Simulation summary

| formula | space group | case | measured | theory | remark | result |
|---|---|---|---|---|---|---|
| MgHgZnTe₃ | Imm2 | +3.6% shear strain between [010] and [001] | - | PBEsol | - | hole mass (harmonic mean over directions) 0.180 m_e; energy relative to the unstrained cell 2.591 meV/atom; shear stress 0.729 GPa |
| SbH3 | Ama2 | - | - | vdW-DF3-opt2 | - | computed smallest direct gap 3.096 eV |
| GeSi₅ | P3̄m1 | -1% uniaxial strain along [0001] | - | CHGNet 0.3.0 (machine-learned potential) | - | energy relative to the unstrained cell 0.542 meV/atom; uniaxial stress, positive in tension -0.811 GPa |
| Sr₇In₃O₂ | Cmmm | - | - | PBEsol | - | volume 27.7 Å³ per atom |
| MgSn5O6 | P4mm | -2% biaxial strain in the (001) plane | - | r2SCAN | doubtful: the gap is so narrow that the bands may be inverted | hole mass (harmonic mean over directions) 1.083 m_e |
| AgCdF3 | Pm-3m | - | - | LDA | without LO-TO splitting | highest zone-center phonon frequency 570 cm⁻¹ |
| SiH₈ | I4̄m2 | at 1 GPa | - | DD-RSH-CAM | - | computed smallest direct gap 10.91 eV |
| SrScAgTe₃ | P2₁/m | - | - | PBEsol | without LO-TO splitting | highest zone-center phonon frequency 228 cm⁻¹ |
| CsRbBr₂F₄ | R3̄m | - | - | HSE06 | - | volume 23.7 Å³ per atom |
| ordered BCl₁.₅I₁.₅ | P6̄ | at 1.5 GPa | - | PET-OMAD-S+D3(BJ) (machine-learned potential) | - | volume 27.2 Å³ per atom |
| C₅H₅Br₂N | Pca2₁ | at 6 GPa | C5H5Br2N (Pca21) at ambient pressure: volume = 13.59 Å³/atom (293 K, diffraction) | vdW-DF-C09 | doubtful: the cell isn't fully relaxed | volume 10.2 Å³ per atom |
| FeCo₅Pd | R3m | -0.8% uniaxial strain along [11-20] | - | EAM (force field) | - | energy relative to the unstrained cell 0.345 meV/atom; uniaxial stress, positive in tension -1.182 GPa |
| Rb₂AsSnH | P2₁/m | - | - | PET-MAD-S 1.6 (machine-learned potential) | - | volume 31.6 Å³ per atom |
| Sc₂Rh₄ZnGe | R3̄m | - | - | PBEsol | - | density of states within about 0.2 eV of the Fermi level 0.144 states/eV per atom; shear modulus (Hill average) 83.93 GPa; Young's modulus (Hill average) 218.6 GPa; elastic constant C11 300.4 GPa; elastic constant C12 129.7 GPa; elastic constant C13 122.5 GPa |
| YbHOSe | P2₁/m | - | - | r2SCAN | - | density 7.077 g/cm³; mean distance to the nearest neighbour 1.738 Å; lattice constant a 5.599 Å; lattice constant b 3.918 Å; lattice constant c 6.316 Å; β of the conventional cell 114.3 ° |
| In₄NAsP₂ | P3m1 | - | - | r2SCAN | - | computed band gap 0.00 eV |
| Li₈Ge | I4/mmm | - | - | PET-OMat-S (machine-learned potential) | - | formation energy -0.15 eV per atom |
| MoIrNi | P2₁/m | - | - | HSE06 | - | bulk modulus 305 GPa |
| Ni4BGe | P4/mmm | - | - | LDA | - | density of states within about 0.2 eV of the Fermi level 0.382 states/eV per atom |
| MoCo₃Si₂ | P4/mmm | on the lattice of MoRu3Si2 | - | r2SCAN-L | - | net magnetic moment 0.41 μB per atom |
| Pt₂Ni₃TiAl₆ | Amm2 | +1.5% uniaxial strain along [100] | - | SevenNet-0 (machine-learned potential) | doubtful: it relaxed to a cell whose proportions differ from the given one's by over 8% | energy relative to the unstrained cell 0.707 meV/atom; uniaxial stress, positive in tension 1.028 GPa |
| Tl₂Cu₂HfSe₄ | C2/m | - | - | SevenNet-0 (machine-learned potential) | without LO-TO splitting | highest zone-center phonon frequency 174 cm⁻¹ |
| Pt3Cu2 | R-3m | - | - | WC | - | density of states within about 0.2 eV of the Fermi level 0.894 states/eV per atom |
| Ti₃VS₆ | R3̄ | - | V0.3333TiS2 (alloy): band gap = 0 eV (a metal, no gap) | PBEsol | - | computed band gap 0.00 eV |
| Mn₂Fe₃Ga₃ | Pmmm | - | - | MACE-MPA-0 (machine-learned potential) | without LO-TO splitting | highest zone-center phonon frequency 221 cm⁻¹ |
| Ca₃FeRuO₈ | R3m | - | - | PET-OMat-S (machine-learned potential) | - | volume 13.9 Å³ per atom |
| CoNiMn₂ | P6̄m2 | - | - | AM05 | - | density of states within about 0.2 eV of the Fermi level 1.465 states/eV per atom |
| CrPd₈ | I4/mmm | spins alternating (001) planes | - | r2SCAN | - | density of states within about 0.4 eV of the Fermi level 1.259 states/eV per atom; largest spin moment on one atom 3.176 μB |
| YSb2 | P4/nmm | - | - | HSE06 | - | density of states within about 0.4 eV of the Fermi level 0.424 states/eV per atom |
| Pb₄SrTe₅ | R3̄m | +1.6% biaxial strain in the (0001) plane | - | PET-OMat-S (machine-learned potential) | - | energy relative to the unstrained cell 2.546 meV/atom; mean in-plane stress, positive in tension 0.692 GPa |
| In3S | Imm2 | - | - | PBEsol | - | density of states within about 0.2 eV of the Fermi level 0.261 states/eV per atom; mean Fermi velocity 8.227 10⁵ m/s |
| ordered Sn₀.₄Ge₀.₆S | Immm | - | - | revTPSS | - | computed band gap 0.00 eV |